S1 Se1 Sn2 [R-3m, no. 166], on the lattice of Pb2SSe
functional: MACE-MPA-0 (machine-learned potential)
bulk elastic modulus: 35 GPa

Au6 Pd1 Pt1 [P4/mmm, no. 123], -1.2% biaxial strain in the (001) plane
functional: MACE-MPA-0 (machine-learned potential)
average volume per atom: 17.3 Å^3/atom

Hf1 Mo1 N2 [Pnnm, no. 58], +1% uniaxial strain along [010], other dimensions held
functional: DFT (PBE)
D(E) averaged from about 0.2 eV below to about 0.2 eV above E_F: 0.413 states/eV per atom

C1 Nb2 O2 Ta1 [Cm, no. 8], +0.5% uniaxial strain along [010]
functional: DFT (PBE)
a-axis lattice constant: 7.852 Å
b lattice parameter: 2.984 Å
c-axis length: 5.939 Å
crystal density: 9.958 g/cm3
mean nearest-neighbor separation: 2.235 Å
min. C–1NN distance: 2.220 Å

Co2 Mo1 Si2 Ti1 [P21/m, no. 11]
functional: PET-OMat-S (machine-learned potential)
Hill shear modulus: 110.5 GPa
modulus of elasticity (Hill average): 281.2 GPa

Pb2Cd2Se2TeS [P4/mmm]
functional: DFT (PBEsol)
average volume per atom: 25.9 Å^3/atom

C2 Si1 Ti1 [P63mc, no. 186]
functional: PET-MAD-S 1.6 (machine-learned potential)
frequency of the lowest Γ-point optical mode (negative values denote imaginary frequencies): 121.4 1/cm

wurtzite copper monochloride, +1.6% uniaxial strain along [1-100]
functional: r²SCAN+D3(BJ)
electron effective mass m*: 0.27 m_0
experiment: unstrained CuCl (cubic (Td), F-43m): electron mass 0.4 m_e (single crystal)

Al1 Fe3 Mg2 Sm6 [P63cm, no. 185]
functional: DFT (PBE)
a-axis lattice constant: 8.294 Å
c-axis length: 9.499 Å

Ge1 Si1 V6 [Pm-3, no. 200], -0.5% uniaxial strain along [001]
functional: PET-OMat-S (machine-learned potential)
average volume per atom: 13.3 Å^3/atom

Ga2 Se1 Te1 [P-6m2, no. 187]
functional: PET-OMat-S+D3(BJ) (machine-learned potential)
elastic stiffness constant C44: 9.13 GPa

Hf1 S6 Sn1 Ta1 [P3m1, no. 156], at 3 GPa
functional: MS2
D(E) averaged from about 0.2 eV below to about 0.2 eV above E_F: 0.242 states/eV per atom

WMo6 [Fmmm]
functional: r²SCAN+rVV10
D(E) averaged from about 0.2 eV below to about 0.2 eV above E_F: 0.518 states/eV per atom

C7 Ge1 Sn8 [P3m1, no. 156]
functional: rev-vdW-DF2
remark: doubtful
D(E) averaged from about 0.4 eV below to about 0.4 eV above E_F: 0.150 states/eV per atom

magnesium hafnate [Pm-3m, no. 221]
functional: DFT (r2SCAN)
average volume per atom: 13.2 Å^3/atom

Cd1 Ni1 O2 [R-3m, no. 166]
functional: CHGNet 0.3.0 (machine-learned potential)
bulk elastic modulus: 118 GPa

Ga1 Ge1 O7 Sc1 Si1 [P1, no. 1], -1% biaxial strain in the (001) plane
functional: DFT (PBEsol)
static relative permittivity: 11.4

Au3 Ge4 Pd1 Sr2 [Ibam, no. 72], Ibam order with 25% unlike pairs
functional: PET-OMat-S (machine-learned potential)
formation energy per atom: -0.55 eV/atom

O6 Te1 W1 [R-3, no. 148]
functional: HSE06@PBE
calculated band gap E_g: 3.07 eV

Ga1 Si1 [I-4m2, no. 119]
functional: PW91
average volume per atom: 17.5 Å^3/atom

wurtzite lithium chloride
functional: DFT (PBE)
calculated band gap E_g: 5.89 eV
experiment: LiCl (phase not stated): band gap 9.4 eV (minimum gap)

bcc Fe [Im-3m]
functional: revPBE
average volume per atom: 11.7 Å^3/atom
experiment: volume 11.76 Å³/atom (298 K, diffraction)

La-4310 [I4/mmm, no. 139], +0.8% biaxial strain in the (001) plane
functional: PET-OMat-S (machine-learned potential)
strain energy: 1.454 meV/atom
direction-averaged in-plane stress σ_ip (positive for tension): 2.309 GPa

C1 O4 Si1 [I41md, no. 109]
functional: SevenNet-l3i5 (machine-learned potential)
elastic stiffness constant C44: 112.9 GPa
polycrystalline Poisson's ratio ν (Hill average): 0.313
longitudinal wave velocity of the polycrystalline aggregate: 9.567 km/s
speed of sound (shear waves, polycrystal): 4.994 km/s
θ_D from the mean sound velocity: 778.1 K

F6 Fe1 K3 [Fm-3m, no. 225]
functional: AM05
net magnetization: 0.50 μ_B/atom

glaserite-type K3NaSe2O8, -1.5% uniaxial strain along [1-100]
functional: DFT (LDA)
remark: doubtful
directionally averaged hole effective mass (harmonic mean): 3.265 m_0

Ge1 Ni4 Si3 [Pm, no. 6], -3.6% biaxial strain in the (010) plane
functional: MACE-MPA-0 (machine-learned potential)
average volume per atom: 12.3 Å^3/atom

Ge1 Ni3 Ru1 Si3 [Pm, no. 6]
functional: DFT (PBEsol)
D(E) averaged from about 0.2 eV below to about 0.2 eV above E_F: 0.244 states/eV per atom

Ca3 Mg2 [P4/mbm, no. 127]
functional: DFT (PBE)
crystal density: 1.610 g/cm3
mean nearest-neighbor separation: 3.342 Å
a-axis lattice constant: 8.986 Å
c-axis length: 4.314 Å
mean Mg-site bond distance (CN = 9): 3.421 Å

C3 Nb1 Ta1 W1 [P3m1, no. 156], -1.5% biaxial strain in the (0001) plane
functional: PET-OMat-S (machine-learned potential)
average volume per atom: 10.9 Å^3/atom

Cr1 Fe1 Hg1 Zn1 [P4mm, no. 99], at 4 GPa
functional: DFT (PBEsol)
remark: not the ground state
net magnetization: 1.35 μ_B/atom

Ge1 Si5 Sn2 [Pmm2, no. 25]
functional: DFT (PBE)
Hill shear modulus: 46.05 GPa
modulus of elasticity (Hill average): 112.2 GPa